When MnFeAs (#129) (+3% uniaxial strain along [110], other dimensions held) is calculated with LAK, the density of states within about 0.4 eV of the Fermi level is 0.689 states/eV per atom and the largest spin moment on one atom is 3.840 μB. When unstrained MnFeAs (Cu2Sb type, P4/nmm) is measured, the ordered moment is 3.6 μB (for Mn, M(II) site, mainly Mn).
We ran r²SCAN+rVV10 on HfZr₂Nb₂O₁₀ (#166) (+2% biaxial strain in the (0001) plane) (remark: doubtful) and found that its density of states within about 0.4 eV of the Fermi level is 0.515 states/eV per atom.
We ran revTPSS on Hf2ZrNbO8 (Amm2) (remark: doubtful) and found that its density of states within about 0.4 eV of the Fermi level is 0.304 states/eV per atom.
We ran GGA-PBE on iron digermanide (#69) and found that its density of states within about 0.4 eV of the Fermi level is 0.457 states/eV per atom and its largest spin moment on one atom is 1.303 μB. Measurements on FeGe2 (I4/mcm) find an ordered moment of 1.2 μB (for Fe).
We ran DFT-LDA on CoAu6Si (P4/mmm) and found that its density of states within about 0.4 eV of the Fermi level is 0.778 states/eV per atom and its largest spin moment on one atom is 1.426 μB.
We ran r²SCAN on SrMn2As2 (P-3m1) (spins ferromagnetic) and found that its density of states within about 0.4 eV of the Fermi level is 0.734 states/eV per atom, its spin polarisation near the Fermi level is -32.08 % and its largest spin moment on one atom is 3.078 μB. Experiment gives SrMn2As2 (trigonal CaAl2Si2-type, P-3m1) an ordered moment of 3.6 μB (for Mn, neutron diffraction).
We ran DFT-LDA on NbSSe (#164) (remark: doubtful) and found that its density of states within about 0.4 eV of the Fermi level is 0.694 states/eV per atom.
When HfPtSi (#62) (on the lattice of TiPtSi) is calculated with GGA-PBEsol, the density of states within about 0.4 eV of the Fermi level is 0.205 states/eV per atom.
When spinel copper cobalt sulfide (at 10 GPa) is calculated with GGA-PBEsol, the density of states within about 0.4 eV of the Fermi level is 0.419 states/eV per atom.
We ran GGA-PBEsol on Ru₄GeSn (#174) and found that its density of states within about 0.4 eV of the Fermi level is 1.303 states/eV per atom.
When Ti5SnN6 (C2/m) (+4.5% biaxial strain in the (001) plane, other dimensions held) is calculated with r²SCAN, the density of states within about 0.4 eV of the Fermi level is 0.541 states/eV per atom.
We ran GGA-PBEsol on Mn₂FeNi₉ (#123) and found that its density of states within about 0.4 eV of the Fermi level is 0.911 states/eV per atom, its spin polarisation near the Fermi level is -16.69 % and its largest spin moment on one atom is 3.304 μB.
When orthorhombic TiNiSi (Pnma) is calculated with AM05, the density of states within about 0.4 eV of the Fermi level is 0.525 states/eV per atom.
We ran GGA-PBEsol on manganese gallium nitride (#221) (spins ferromagnetic) and found that its density of states within about 0.4 eV of the Fermi level is 0.768 states/eV per atom, its spin polarisation near the Fermi level is -16.45 % and its largest spin moment on one atom is 0.986 μB. Experiment gives Mn3GaN (cubic, Pm-3m) an ordered moment of 2.34 μB (for Mn, 4.2 K).
When W₂ReO₉ (#123) is calculated with revPBE, the density of states within about 0.4 eV of the Fermi level is 0.141 states/eV per atom.
We ran GGA-PBEsol on Fe₃Co₃PtNi₅ (#6) (-1.2% uniaxial strain along [001]) and found that its density of states within about 0.4 eV of the Fermi level is 0.831 states/eV per atom, its spin polarisation near the Fermi level is -42.72 %, its largest spin moment on one atom is 2.746 μB, its energy relative to the unstrained cell is 1.100 meV/atom and its uniaxial stress, positive in tension is -2.548 GPa.
When divanadium hydride (#141) is calculated with GGA-PBE, the density of states within about 0.4 eV of the Fermi level is 0.704 states/eV per atom.
When Ti₈N₅ (#115) (+0.75% biaxial strain in the (100) plane) is calculated with r²SCAN, the density of states within about 0.4 eV of the Fermi level is 0.547 states/eV per atom, the energy relative to the unstrained cell is 1.112 meV/atom and the mean in-plane stress, positive in tension is 2.353 GPa.
We ran r²SCAN on TaNbO₄ (#14) (-1.5% biaxial strain in the (010) plane, other dimensions held) and found that its density of states within about 0.4 eV of the Fermi level is 0.369 states/eV per atom, its energy relative to the unstrained cell is 9.731 meV/atom and its mean in-plane stress, positive in tension is -8.393 GPa.
We ran GGA-PBE on TiWAl₂Co₂ (#44) and found that its density of states within about 0.4 eV of the Fermi level is 1.169 states/eV per atom.
When Hf₃CN₂ (#12) (C2/m order with 44% unlike pairs) is calculated with DFT-LDA, the density of states within about 0.4 eV of the Fermi level is 0.238 states/eV per atom and the energy relative to the C2/m order with 50% unlike pairs is -0.491 meV/atom.
We ran GGA-PBEsol on Ba3EuSi8 (Cmmm) and found that its density of states within about 0.4 eV of the Fermi level is 0.699 states/eV per atom, its spin polarisation near the Fermi level is 27.25 % and its largest spin moment on one atom is 6.520 μB.
When Ba₃Au₂ (#148) (-1% biaxial strain in the (0001) plane) is calculated with PBE+D3, the density of states within about 0.4 eV of the Fermi level is 0.798 states/eV per atom.
When AlB₅P₆ (#38) (at 3 GPa) is calculated with GFN1-xTB (tight binding), the density of states within about 0.4 eV of the Fermi level is 0.101 states/eV per atom.
When AuAg₂Cu₂In₇ (#3) (at 6 GPa) is calculated with DFT-LDA, the density of states within about 0.4 eV of the Fermi level is 0.345 states/eV per atom.
We ran PBEsol+D3(BJ) on AlBP₂ (#187) (at 3 GPa) and found that its density of states within about 0.4 eV of the Fermi level is 0.286 states/eV per atom.
When Si₂GeSn (#8) is calculated with DFT-LDA, the density of states within about 0.4 eV of the Fermi level is 0.115 states/eV per atom.
When CsOs₂O₆ (#227) (at 12 GPa) is calculated with rev-vdW-DF2, the density of states within about 0.4 eV of the Fermi level is 0.557 states/eV per atom.
We ran r²SCAN on Ti (Fm-3m) and found that its density of states within about 0.4 eV of the Fermi level is 1.467 states/eV per atom.
When niobium(IV) oxide (#74) is calculated with PBE+U, the density of states within about 0.4 eV of the Fermi level is 0.237 states/eV per atom.
When Zr8CN3 (C222) (at 4 GPa) is calculated with GGA-PBE, the density of states within about 0.4 eV of the Fermi level is 0.489 states/eV per atom.
When NbTaSi₂ (#25) (at 2.5 GPa) is calculated with GGA-PBE, the density of states within about 0.4 eV of the Fermi level is 0.479 states/eV per atom.